Simulation summary

With rVV10, we obtain for Zr2Rh4AlPb (R-3m, rhombohedral) a cell volume per atom of 17.5 Å³ per atom.
With MACE-MPA-0 (machine-learned potential), we obtain for CaMg4Sc (P-6m2, hexagonal) a cell volume per atom of 25.9 Å³ per atom.
Calculations on AgZr2 (I4/mmm, tetragonal) with MACE-MPA-0 (machine-learned potential) yield a total energy with respect to the Cmmm structure of -130.4 meV/atom.
Calculations on TiMoN2 (Pmm2, orthorhombic) with rSCAN yield a formation energy from the elements of -1.28 eV per atom.
Calculations on HfZr4N5 (Immm, orthorhombic) (at p = 4 GPa) with PBEsol yield a density of states N(E) averaged over approximately E_F ± 0.2 eV of 0.308 states/eV per atom.
In the lab, KCl (Fm-3m) shows a band gap of 8.2 eV. With LDA, we obtain for KCl a computed electronic band gap of 4.79 eV.
With PBEsol, we obtain for Hf2MoWFe8 (P3m1, trigonal) (remark: doubtful) a magnetic moment of 0.18 μB/atom.
With PBE, we obtain for IrCo4Al7 (Pmmm, orthorhombic) a lattice constant a of 4.169 Å, a unit-cell edge length b of 5.288 Å, a cell length c of 8.130 Å, a calculated density of 5.714 g/cc and a mean NN distance of 2.427 Å.
Calculations on PbSi3C2Ge2 (P3m1, trigonal) (at the lattice parameters of SnSi3C2Ge2) with GFN1-xTB (tight binding) yield a density of states N(E) averaged over approximately E_F ± 0.2 eV of 0.231 states/eV per atom.
With PBE, we obtain for In4TeSe2S (Fmm2, orthorhombic) (remark: without LO-TO splitting) a top zone-centre optical mode of 282 1/cm.
Calculations on a two-dimensional crystal of FeCoO4 with PBE yield a magnetic moment of 0.50 μB/atom.
Calculations on RuNiAl2 (P4/mmm) (+1.6% uniaxial strain along [001]) with PET-OMat-S (machine-learned potential) yield a lowest zone-center optical phonon frequency (negative if imaginary) of 159.6 1/cm.
Experimentally, CdZnSe2 (alloy, F-43m) has a band gap of 2.1 eV (experimental value quoted from Adachi's 2009 compilation). Calculations on CdZnSe2 (P3m1, trigonal) with PBEsol yield a computed electronic band gap of 0.64 eV.
In the lab, unstrained ZnO (P63mc) shows a volume of 11.90 Å³/atom (298 K, diffraction). Calculations on rock salt ZnO (Fm-3m, cubic) (ε_biax = +4.5% in the (001) plane) with rigid-ion Morse (force field) yield a cell volume per atom of 9.6 Å³ per atom.
Calculations on ScB3N4 (Pmm2) with PBE+D3(BJ) yield a cell volume per atom of 10.6 Å³ per atom.
Calculations on GeSi3 (Cm) (-3% biaxial strain in the (001) plane) with PBEsol yield an average in-plane stress (tensile positive) of -6.798 GPa.